cotunnite-type magnesium hydride by r²SCAN → mean atomic volume 8.1 Å^3/atom [measured: MgH2 (P42/mnm): volume = 10.27 Å³/atom (diffraction)]
Sn2S3Se (C2/m), +2% biaxial strain in the (001) plane by r²SCAN+D3(BJ) → m<sub>e</sub>* 0.43 m0
SnSTe (I2<sub>1</sub>2<sub>1</sub>2<sub>1</sub>) by HSE06 → computed energy band gap 1.79 eV
double perovskite NaLa<sub>2</sub>TaO<sub>6</sub>, biaxial ε<sub>∥</sub> = -0.5%, (001) plane by PET-OMAD-S (machine-learned potential) → mean atomic volume 14.0 Å^3/atom
Hg3SSe2 (P3m1), +2% uniaxial strain along [0001] by MACE-MPA-0 (machine-learned potential) → mean atomic volume 30.0 Å^3/atom
Ni<sub>5</sub>Ag<sub>3</sub> (Fmmm), uniaxially strained by -1.2% along [100] by PBEsol → net magnetic moment μ 0.25 Bohr magnetons per atom
RbScGaF7 (Amm2), +2.4% uniaxial strain along [001] by HSE06 → maximum first-shell bond length around rubidium 3.364 Å, average lateral strain -0.461 %
Ag<sub>2</sub>Ni<sub>3</sub>TaO<sub>8</sub> (R-3m) by PBE+U → maximum atom-resolved spin moment 1.670 μ_B
GdVO4 (I41/amd) by HSEsol → maximum atom-resolved spin moment 6.851 μ_B
LiNaBi<sub>2</sub>Te<sub>4</sub> (P2/m) by PET-MAD-S 1.6 (machine-learned potential) → bulk modulus B<sub>0</sub> 29 GPa
Ag<sub>9</sub>Li (P4/m) by SevenNet-0 (machine-learned potential) → G<sub>VRH</sub> 16.44 GPa, modulus of elasticity (Hill average) 46.15 GPa, elastic stiffness constant C<sub>11</sub> 98.37 GPa, elastic stiffness constant C<sub>12</sub> 68.47 GPa, elastic stiffness constant C<sub>13</sub> 73.51 GPa, elastic stiffness constant C<sub>33</sub> 92.02 GPa
Cd<sub>2</sub>GeSiAs<sub>4</sub> (P1) by PBEsol → computed energy band gap 0.00 eV
NbVS<sub>5</sub> (P4/nmm) by r²SCAN → E<sub>f</sub> -0.68 eV per atom
Li<sub>2</sub>MoTe<sub>4</sub> (I-42m), under 1 GPa pressure by evGW@r²SCAN → computed min. direct gap 1.699 eV
Rb<sub>3</sub>CrTe<sub>4</sub> (I-43m) by N12 → computed energy band gap 0.00 eV
Au<sub>3</sub>SO<sub>4</sub>F (P-43m) by LDA+U → density of states within about 0.2 eV of the Fermi energy 0.434 states/eV per atom
Ti6Co5Ir (Immm) by HSE06 → mean atomic volume 13.9 Å^3/atom
YTeS (Cm) by PBEsol → lowest optical phonon frequency at Γ (imaginary shown as negative) 59.85 cm^-1
YCuZnAl<sub>2</sub> (I4mm) by r²SCAN → density of states within about 0.2 eV of the Fermi energy 0.346 states/eV per atom
Mg<sub>5</sub>Pd<sub>4</sub>Fe (P4/mmm) by r²SCAN → spin polarisation near the Fermi level -21.63 %, maximum atom-resolved spin moment 2.986 μ_B
TaNb<sub>2</sub>Mo<sub>8</sub> (C2/m) by vdW-DF3-opt2 → density of states within about 0.4 eV of the Fermi energy 0.541 states/eV per atom
RbKBa<sub>2</sub>Sb<sub>2</sub> (P-6m2) by r²SCAN → m<sub>e</sub>* 0.32 m0
Ruddlesden–Popper Sr<sub>4</sub>Cr<sub>3</sub>O<sub>10</sub>, biaxial ε<sub>∥</sub> = +0.8%, (001) plane by r²SCAN (remark: not the ground state) → mean atomic volume 12.0 Å^3/atom
PbTe<sub>3</sub> (P4/nmm) by PBEsol → mean atomic volume 32.2 Å^3/atom